Within GGA-PBE, In2Ga6As6BiP in Imm2 (remark: doubtful: it includes the strain energy of another functional's geometry) is found to have a formation energy from the elements of -0.24 eV per atom.
Within GGA-PBEsol, the Cs-Na compound CsNa2 in P6_3/mmc is found to have a formation energy from the elements of -0.07 eV per atom.
LaNi2Ge2 in I4/mmm was studied in MACE-MPA-0 (machine-learned potential), where its formation energy from the elements equals -0.70 eV per atom.
GaB5Sb5As in Cm was studied in GGA-PBE, where its formation energy from the elements equals 0.34 eV per atom.
AlB3As4 in P-43m was studied in MACE-MPA-0 (machine-learned potential), where its formation energy from the elements equals 0.08 eV per atom.
Within PBE+D3(BJ), a sheet of In2TeSe in R3m (1 layer) is found to have a formation energy from the elements of -0.28 eV per atom.
Within PET-OMat-S (machine-learned potential), MgCd3S2Se2 in Cm is found to have a formation energy from the elements of -0.80 eV per atom.
Within GGA-PBEsol, Na3Pb2 in Cmmm (remark: doubtful: it includes the strain energy of another functional's geometry) is found to have a formation energy from the elements of -0.12 eV per atom.
HfZrGeSiO8 in Pm was studied in GGA-PBE, where its formation energy from the elements equals -2.68 eV per atom.
Cs4CdPb3Br12 (cesium cadmium lead bromide) in Im-3m was studied in PET-OMat-S (machine-learned potential), where its formation energy from the elements equals -1.42 eV per atom.
WMoSeTe3 in Pm was studied in DFT-LDA (remark: doubtful: it includes the strain energy of another functional's geometry), where its formation energy from the elements equals -0.30 eV per atom.
Sn3PtSe8 (tin platinum selenide) in R-3m was studied in PET-OMat-S (machine-learned potential), where its formation energy from the elements equals -0.37 eV per atom.
Within PBEsol+D3(BJ), BiSbSe3 in R3m is found to have a formation energy from the elements of -0.36 eV per atom.
KP2 (potassium phosphide) in Fd-3m was studied in DFT-LDA (remark: doubtful), where its formation energy from the elements equals -0.06 eV per atom.
Within PET-OMat-S (machine-learned potential), LiSbS2 in P2_1/m is found to have a formation energy from the elements of -0.66 eV per atom.
wolframite InTaO4 in P2/c was studied in SevenNet-0 (machine-learned potential), where its formation energy from the elements equals -2.39 eV per atom.
Within MACE-MPA-0 (machine-learned potential), the Cd-Al compound CdAl7 in P2/m is found to have a formation energy from the elements of 0.06 eV per atom.
Experimentally, BP (F-43m) has a formation enthalpy of -115.5 kJ/mol, or -0.5985 eV/atom (cubic, 298 K). Within rev-vdW-DF2, zincblende BP (remark: doubtful: it includes the strain energy of another functional's geometry) is found to have a formation energy from the elements of -0.45 eV per atom.
Experimentally, K2PdBr4 (P4/mmm) has a formation enthalpy of -938.1 kJ/mol (298.15 K, National Bureau of Standards selected thermochemical value). K2PdBr4 (potassium palladium bromide) in P4/mmm was studied in DFT-LDA (remark: doubtful: it includes the strain energy of another functional's geometry), where its formation energy from the elements equals -1.41 eV per atom.
W3AlC2 (tungsten aluminum carbide) in P6_3/mmc was studied in PET-OMAD-S (machine-learned potential), where its formation energy from the elements equals 0.05 eV per atom.
Within r²SCAN, the Ba-In-Al-Bi compound Ba10InAl10Bi in Pmm2 is found to have a formation energy from the elements of -0.44 eV per atom.
LiSr3SbO6 in R-3c was studied in PBEsol+D3 (remark: doubtful: it includes the strain energy of another functional's geometry), where its formation energy from the elements equals -2.62 eV per atom.
InGaAsSb in Pmm2 was studied in PET-OMAD-S (machine-learned potential), where its formation energy from the elements equals -0.14 eV per atom.
Within SevenNet-0 (machine-learned potential), Na3Y3Se5S in Cm is found to have a formation energy from the elements of -1.74 eV per atom.